Computed values

compound & space group & case & theory & remark & result & experimental value \\
\hline
CaLa2Cu2O6 & I4/mmm & - & r2SCAN & - & calculated density 6.12 g cm⁻³; energy above the convex hull of competing phases 11 meV/atom; cohesive energy (E$_{coh}$) 5.71 eV/atom & - \\
CsAuO2 & Pnma & - & PBE & - & formation energy -0.81 eV/atom & - \\
cubic Na$_3$PSe$_4$ & - & - & DD-RSH-CAM with spin-orbit coupling & - & calculated minimum direct energy gap less the fundamental gap with the dielectric-dependent range-separated hybrid DD-RSH-CAM 0.00 eV & - \\
Ti$_4$RuB$_2$As & I4/mcm, tetragonal & compare: mixture & BEEF-vdW against the same mixture & - & BEEF-vdW decomposition energy ΔE$_d$ (compound minus competing-phase mixture) 53 meV/atom & - \\
belloite (Cu(OH)Cl) & - & - & r2SCAN & - & formation energy -0.88 eV/atom & - \\
elpasolite Cs$_2$KCrF$_6$ & - & - & r2SCAN+U & the magnetic order is undecided & net magnetic moment μ 0.30 Bohr magnetons per atom & - \\
GdLuO$_3$ & Cm, monoclinic & - & HSE06 & - & calculated E$_g$ (direct) 5.40 eV & - \\
RbCu2I3 & Cmcm & - & r2SCAN & - & K$_0$ 14 GPa & - \\
UPS & Pmma, orthorhombic & - & r2SCAN & - & energy release (−ΔE) for reaction with water ice 0.86 eV per molecule & - \\
MnFe$_2$Au & P4/nmm, tetragonal & - & r2SCAN & - & maximum local moment m$_{max}$ 3.86 Bohr magnetons; saturation magnetic polarisation J$_s$ 0.00 T; absolute value of the spin polarization at E$_F$ 0.0 %; energy advantage of parallel spin alignment over the best alternative arrangement -15 meV per magnetic atom & - \\
ThMnPO & P4/nmm, tetragonal & - & r2SCAN+rVV10 & - & maximum local moment m$_{max}$ 3.22 Bohr magnetons; saturation magnetic polarisation J$_s$ 0.00 T; absolute value of the spin polarization at E$_F$ 0.0 %; energy advantage of parallel spin alignment over the best alternative arrangement -54 meV per magnetic atom & - \\
P$_2$O$_2$F$_4$ & P$\bar{1}$, triclinic & - & r2SCAN+D4 & - & V/N 14.5 Å³/atom & - \\
Mn$_2$CrTe$_3$ & P6$_3$22, hexagonal & - & r2SCAN+rVV10 & - & V/N 23.8 Å³/atom & - \\
TlAl3Te5 & P21 & - & HSE06 & - & calculated E$_g$ (direct) 1.71 eV & - \\
CsGaH$_4$ & F$\bar{4}$3m, cubic & - & AFQMC on cohesion (with the RPA's size correction) & - & AFQMC atomization energy per atom 2.46 eV/atom; relative correlation contribution to the cohesive energy 28 % & - \\
Cs2CdMn2S4 & P42/nnm & - & r2SCAN+rVV10 & - & net magnetic moment μ 0.00 Bohr magnetons per atom & - \\
KVS$_2$ & I$\bar{4}$2d, tetragonal & - & r2SCAN & - & maximum local moment m$_{max}$ 1.71 Bohr magnetons; saturation magnetic polarisation J$_s$ 0.22 T; absolute value of the spin polarization at E$_F$ 100 %; energy advantage of parallel spin alignment over the best alternative arrangement 31 meV per magnetic atom & - \\
AgHg4O4F & C2/c & - & r2SCAN+rVV10 & - & formation energy -0.59 eV/atom & - \\
FeAsTe & P2$_1$/c, monoclinic & - & r2SCAN+rVV10 & - & first-step gravimetric O$_2$ capacity 4.1 % & - \\
Cs2NaInH6 & Fm-3m & - & r2SCANh & - & calculated E$_g$ (direct) 2.76 eV; calculated density 3.94 g cm⁻³; energy above the convex hull of competing phases 4 meV/atom & - \\
orthorhombic BaF$_2$ & - & - & HSE06 & - & calculated bandgap energy 9.11 eV & BaF2 (Fm-3m): band gap = 10.5 eV \\
LiCuO$_2$ & P3m1, trigonal & - & r2SCAN+rVV10 & - & maximum local moment m$_{max}$ 1.02 Bohr magnetons; saturation magnetic polarisation J$_s$ 0.00 T; energy advantage of parallel spin alignment over the best alternative arrangement -3 meV per magnetic atom & - \\
La$_2$CuTcO$_6$ & P2$_1$/c, monoclinic & - & r2SCAN & - & formation energy -2.57 eV/atom & - \\
CsNa$_2$Cu$_3$P$_2$ & R$\bar{3}$m, rhombohedral & - & HSEsol & - & formation energy -0.38 eV/atom & - \\
KSc$_2$InS$_4$ & R$\bar{3}$m, rhombohedral & - & r2SCAN+rVV10 & - & formation energy -1.78 eV/atom & - \\
AgAsP2S6 & Pc & - & r2SCAN & - & V/N 23.8 Å³/atom & - \\
Sr$_2$Pt$_5$O$_{12}$ & P$\bar{1}$, triclinic & - & r2SCAN+rVV10 & - & V/N 14.3 Å³/atom & - \\
NaRe$_2$O$_6$ & P4/mmm, tetragonal & - & the learned potential PET-MAD, at its own relaxed structure and not DFT's & - & volume after relaxation with a machine-learning potential only 12.10 Å³/atom; E$_{form}$ (relaxed and evaluated with an ML potential) -1.825 eV/atom; energy above the hull after geometry optimization with a machine-learning force field alone 38 meV/atom & - \\
BaIn$_2$O$_2$S$_2$ & P$\bar{3}$m1, trigonal & - & r2SCAN & - & calculated E$_g$ (direct) 2.26 eV & - \\
rock-salt ScS & Fm-3m & - & r2SCAN+rVV10 & - & net magnetic moment μ 0.00 Bohr magnetons per atom & - \\
RbZn2Sb2 & I4/mmm & - & PBEsol with the coupling to phonons & - & Sommerfeld constant γ 3.45 mJ/(mol K²) & - \\
Tl$_2$Si$_2$Te$_5$ & C2/c, monoclinic & - & r2SCAN+rVV10 & - & V/N 34.3 Å³/atom & - \\